First-principles data

As2S3 (arsenious sulfide) in C2, No. 5 | HISS | HISS-predicted energy gap 2.35 eV | offset of the lowest direct gap above the band gap calculated with HISS 0.28 eV [lab value: As2S3 (monoclinic alpha (orpiment), P21/c): band gap 2.7 eV (optical absorption)]
BeSiP2 in Pna2_1, No. 33 | HISS | HISS-predicted energy gap 2.32 eV | offset of the lowest direct gap above the band gap calculated with HISS 0.17 eV